Simulation summary

When the N_{O} defect in TiCaO3 in R-3, #148 (1 out of 24) is calculated with DFT-PBEsol (remark: doubtful), the theoretical largest gap near EF is 2.607 eV. In experiments on undoped TiCaO3 (Pnma), the band gap is 3.3 eV (powder, diffuse reflectance).
When the Ga_{Zn} defect (site 2 of 3) in Zn3Mg3S4Se2 in P3m1, #156 (1 out of 12) is calculated with DFT-HSE06 (remark: doubtful), the theoretical largest gap near EF is 1.776 eV, the total spin moment ms of the cell is 0.500 μ_B and the max. atomic spin moment ms is 0.167 μ_B.
We ran DFT-HSE06 on Sb substituting for Si (next to 3 Ge and 1 Si) in SiGe in Amm2 (under +1.5% of biaxial strain in the (10-10) plane, 25% Sb) and found that its theoretical largest gap near EF is 0.472 eV and its theoretical electronic gap between occupied and empty levels is 0.000 eV. When Si0.5Ge0.5 (alloy, amorphous) is measured, the optical gap is 1.45 eV (film, hydrogenated a-Si,Ge:H, about 50 at.% Ge, glow discharge, Tauc plot).
When the S_{i}^0 defect in Sn3TiS4Se4 in Pm, #6 (periodic cell with 24 atoms) is calculated with HSE06+D3(BJ), the theoretical largest gap near EF is 0.540 eV and the theoretical electronic gap between occupied and empty levels is 0.540 eV.
We ran DD-r2SCANH on the As_{N} defect (site 6 of 6) in Ta3YN6 in P21/m, #11 (1 out of 24) (remark: doubtful: the cells may differ in a second way, such as a distortion that only some of them made, so their differences needn't come from the stated change) and found that its theoretical largest gap near EF is 1.261 eV and its theoretical electronic gap between occupied and empty levels is 1.261 eV.
When In5P4As in I-4, #82 is calculated with DFT-HSE06, the theoretical largest gap near EF is 1.293 eV and the theoretical electronic gap between occupied and empty levels is 1.293 eV.
We ran DFT-HSE06 on gamma-GaSe in R3m and found that its theoretical largest gap near EF is 1.846 eV and its theoretical electronic gap between occupied and empty levels is 1.846 eV. As measured, it has a band gap of 2.1 eV (Photoluminescence).
When In substituting for Zn (next to 4 Te) in Zn4SeTe3 in Pmm2 (1 in 16) is calculated with DFT-HSE06, the theoretical largest gap near EF is 1.740 eV and the theoretical electronic gap between occupied and empty levels is 0.000 eV.
We ran HISS on cinnabar HgTe and found that its theoretical largest gap near EF is 1.709 eV and its theoretical electronic gap between occupied and empty levels is 1.709 eV. As measured, HgTe (phase not stated) has a band gap of 0.0 eV (zero-gap material).
When InSc5Y2N8 in C2/m, #12 is calculated with DD-RSH-CAM, the theoretical largest gap near EF is 1.530 eV and the theoretical electronic gap between occupied and empty levels is 1.530 eV.
We ran evGW0@r2SCAN on the Ba_{Ca} defect in Bi6Ca4O13 in Pm, #6 (1 out of 8) and found that its theoretical largest gap near EF is 3.304 eV and its theoretical electronic gap between occupied and empty levels is 3.304 eV. Experiment gives undoped Bi6Ca4O13 (Amm2) a band gap of 2.82 eV (powder, diffuse reflectance).
We ran DFT-HSE06 on Ga5InP4As2 in Cm, #8 and found that its theoretical largest gap near EF is 1.703 eV and its theoretical electronic gap between occupied and empty levels is 1.703 eV.